MACE-MPA-0 (machine-learned potential) gives rock-salt YS in Fm3̄m a V/N of 21 Å3/atom. As measured, YS (Fm-3m) has a volume of 20.65 Å³/atom (diffraction).
DFT (r2SCAN) gives RuIrSi₂ (ruthenium iridium silicide) in P4/mmm (in the RuCoSi₂ lattice) an average nearest-neighbor distance of 2.451 angstrom and an average distance from the Ir site to its 8 nearest neighbors of 2.474 angstrom.
DFT-PBEsol gives Pt2Si in I4/mmm (at 6 GPa) a density of states within about 0.2 eV of the Fermi energy of 0.247 states/eV per atom, an average Fermi velocity of 10.42 10⁵ m/s, a Drude plasma energy ħω_p averaged over directions of 7.305 eV, a bare in-plane plasma frequency ωp,ab of 6.101 eV, an intraband plasma frequency ωp (E ∥ c) of 9.254 eV and an orientation-averaged ρλ product of 10.70 10⁻¹⁶ Ω m².
DFT-PBEsol predicts that intermetallic LiCu₂Al in Fm3̄m has a K0 of 102 GPa.